DFT results

- Mg2NiO4 in Cmmm, no. 65: MACE-MPA-0 (machine-learned potential) (remark: without LO-TO splitting) highest zone-center phonon frequency 460 cm-1
- C8H18N4O6 in P2_1/c, no. 14: N12 hole mass (harmonic mean over directions) 7.208 m_e
- CoRhNi10 in I4/mmm, no. 139, applied [001]–[110] shear of +2.25%: mBEEF density of states within about 0.4 eV of the Fermi level 1.001 states/eV per atom, spin polarisation near the Fermi level -71.43 %, largest spin moment on one atom 2.074 μB
- Sc3C2Ge in P6_3/mmc, no. 194, biaxially strained by -0.75% in the (11-20) plane: DFT-PBEsol density of states within about 0.4 eV of the Fermi level 0.592 states/eV per atom, energy relative to the unstrained cell 0.655 meV/atom, mean in-plane stress, positive in tension -1.088 GPa
- TlHgF3 in Pm-3m, no. 221: HSE06+BSE binding energy of the lowest direct exciton 0.912 eV, energy of the lowest bright exciton 4.441 eV, onset of strong absorption (10 per μm) 4.210 eV, reflectance at 589 nm 10.89 %, refractive index at 589 nm 1.985
- NbGeW2Si2 in Amm2, no. 38: DFT-PBEsol volume 15 Å³/atom
- Ti2Cu6B in Fm-3m, no. 225: DFT-PBEsol volume 12 Å³/atom
- K9NTe3 in Pm-3m, no. 221: DFT-HSE06 calculated band gap 0.9 eV
- V3WSi2C6 in P3m1, no. 156, P3m1 ordered phase, 0% dissimilar pairs: DFT-PBEsol (remark: doubtful: the average over energy may be far from the value at the Fermi level itself, and can even change the other way) density of states within about 0.4 eV of the Fermi level 0.527 states/eV per atom
- LuHBrI in P-3m1, no. 164, P-3m1 ordered phase, 25% dissimilar pairs: HSE06+D3 volume 24 Å³/atom
- C2H4N2NiS4 in P2_1/c, no. 14: HISS (remark: doubtful) mean electron effective mass 2.66 m_e
- Ba2MnNbO6 in Fm-3m, no. 225, without spin polarization: rMGGAC density of states within about 0.4 eV of the Fermi level 0.564 states/eV per atom
- Co2NiAl in Fm-3m, no. 225: PBEsol+DMFT largest lasting moment of a d shell in the paramagnet 0.552 μB, largest instantaneous moment of a d shell 1.465 μB, mass enhancement of the quasiparticles 1.979
- ScGaSi2 in P-3m1, no. 164: DFT-HSE06 calculated band gap 0.0 eV
- FrK2AgAu2As2 in C2/m, no. 12: DFT-PBEsol (remark: without LO-TO splitting) highest zone-center phonon frequency 230 cm-1
- HfCrIr6 in P4/mmm, no. 123: DFT (LDA) lowest optical phonon at the zone centre (negative if imaginary) 55.50 cm⁻¹
- Sc2PtAl4Ge2 in I4/mmm, no. 139: OFR2 density of states within about 0.2 eV of the Fermi level 0.391 states/eV per atom
- CaSnC2O6 in R-3, no. 148, biaxially strained by +3% in the (0001) plane: DFT (LDA) calculated smallest direct gap 3.652 eV
- ordered Hg0.4Zn0.6Se0.8Te0.2 in R3m, no. 160, at a pressure of 4 GPa: SOGGA calculated band gap 0.0 eV
- NaHoO2 in R-3m, no. 166: r²SCAN0 volume 14 Å³/atom
- KZn4As3 in P4/mmm: DFT-r2SCAN density 5.004 g/cm³, mean distance to the nearest neighbour 2.645 Å, lattice constant a 4.128 Å, lattice constant c 10.23 Å, mean distance from the Zn site to its 4 nearest neighbours 2.566 Å
- rhombohedral Bi in R-3m, no. 166, applied [1-100]–[11-20] shear of +0.75%: WC (remark: doubtful: the k-mesh, or the interpolation on it, may be too coarse) density of states within about 0.2 eV of the Fermi level 0.119 states/eV per atom
- BaCdZnBi2 in Cmc2_1, no. 36: DFT-r2SCAN volume 32 Å³/atom
- CrCo2 in Cm, no. 8, at a pressure of 4 GPa: DFT-PBEsol volume 10 Å³/atom
- Ti2IrSi2 in P4/mbm: DFT-HSE06 lowest optical phonon at the zone centre (negative if imaginary) 91.71 cm⁻¹
- HfBr2I2 in Cmmm, on the lattice of PtBr2I2: TASK calculated smallest direct gap 1.708 eV
- MgCuZn4O6 in P3, no. 143: SevenNet-l3i5 (machine-learned potential) shear modulus (Hill average) 28.52 GPa, Young's modulus (Hill average) 79.18 GPa, elastic constant C11 162.8 GPa, elastic constant C12 109.8 GPa, elastic constant C13 91.58 GPa, elastic constant C33 153.7 GPa
- Co3Cu7 in C2/m: EAM (force field) bulk modulus 127 GPa
- C4H12F4O2S2Sn2 in P-1: CHGNet 0.3.0+D3(BJ) (machine-learned potential) volume 11 Å³/atom; vs lab value: volume 11.90 Å³/atom (100 K, diffraction)
- Sr2CuO2I in R-3m, no. 166: evGW@r²SCAN calculated smallest direct gap 4.924 eV
- TiSnPtSe6 in R3, no. 146: HSE06+D3(BJ) calculated band gap 0.8 eV
- RbTl2TaSe4 in I-42m, no. 121: DFT-PBEsol volume 31 Å³/atom